| Formula | Space group | System | Method | Remark | Result | lab value |
|---|---|---|---|---|---|---|
| fcc elemental cadmium | - | at 8 GPa | PBEsol+D3(BJ) | - | bulk modulus 118 GPa | Cd (hcp, P63/mmc) at ambient pressure: bulk modulus = 49 GPa |
| K3LiCr2O8 | P-3m1 | - | GGA-PBEsol | - | calculated E$_{gap}$ 2.86 eV | - |
| cubic spinel cupric chromite | - | - | PBE+U | - | length of lattice vector a 8.454 angstrom | a = 8.35 Å (spinel) |
| FeIrPd$_2$ | Fm$\bar{3}$m, #225 | - | MACE-MPA-0 (machine-learned potential) | - | softest optical mode frequency at q = 0 (negative if unstable) 94.73 cm-1 | - |
| ditantalum pentoxide | I4/mmm, #139 | - | GGA-PBE | - | volume per atom 18.8 Å^3/atom | Ta2O5 (Pmmm): volume = 12.73 Å³/atom (diffraction) |
| Nb$_4$VC$_5$ | R$\bar{3}$m, #166 | at 2 GPa | GGA-PBEsol | - | ΔV/V$_0$ -0.616 % | - |
| MgZnSe$_2$ | Cm, #8 | -0.8% biaxial strain in the (100) plane | GGA-PBEsol | - | directionally averaged hole effective mass (harmonic mean) 0.389 mₑ; energy difference ΔE with respect to the unstrained lattice 0.876 meV/atom; ⟨σ$_∥$⟩ (tension positive) -0.672 GPa | - |
| HfV3Si4 | Pmm2 | +1% biaxial strain in the (100) plane | GGA-PBE | - | length of lattice vector a 3.102 angstrom; lattice parameter b 7.949 angstrom; c-axis lattice parameter 4.692 angstrom; density ρ 6.369 g cm⁻³; mean nearest-neighbour (NN) spacing 2.557 angstrom; minimum distance from V to its nearest neighbors 2.505 angstrom | - |
| Ba$_2$SrTi$_3$O$_9$ | Cmmm, #65 | at 20 GPa | r²SCAN | - | longest center-to-vertex distance in the Sr coordination polyhedron 2.726 angstrom; ΔV/V$_0$ -8.585 % | - |
| MgAl$_2$ | Cmcm, #63 | - | PBE+D3(BJ) | - | volume per atom 17.8 Å^3/atom | - |
| IrRh$_2$ | P$\bar{3}$m1, #164 | -2.4% biaxial strain in the (0001) plane | GGA-PBE | - | calculated E$_{gap}$ 0.00 eV | - |
| LaYCu2Sb4 | P4mm | - | SevenNet-l3i5 (machine-learned potential) | - | heat of formation -0.68 eV/atom | - |
| MgCuPI | P4/mmm, #123 | on the lattice of MgCuPBr | PET-OMat-S (machine-learned potential) | - | elastic stiffness coefficient c$_{11}$ 105.4 GPa; elastic stiffness coefficient c$_{12}$ 112.0 GPa; elastic stiffness coefficient c$_{13}$ 50.54 GPa; elastic stiffness coefficient c$_{33}$ 243.1 GPa; elastic stiffness coefficient c$_{44}$ 19.52 GPa | - |
| Fe$_3$PdPt$_3$Ni$_5$ | Pmmm, #47 | - | GGA-PBEsol | - | average DOS within approximately ±0.4 eV of the Fermi level 0.950 states/eV per atom; spin polarization ratio near the Fermi energy -50.11 %; largest local magnetic moment (spin contribution) 3.064 Bohr magnetons | - |
| B2 YRh | - | at 8 GPa | GGA-PBE | doubtful | average DOS within approximately ±0.2 eV of the Fermi level 0.513 states/eV per atom; average band velocity magnitude at E$_F$ 4.960 10⁵ m/s | - |
| rock-salt scandium(III) nitride | Fm$\bar{3}$m, #225 | -3% biaxial strain in the (001) plane, other dimensions held | GGA-PBEsol | - | mean nearest-neighbour (NN) spacing 2.166 angstrom; minimum distance from N to its nearest neighbors 2.166 angstrom; longest center-to-vertex distance in the N coordination polyhedron 2.233 angstrom | - |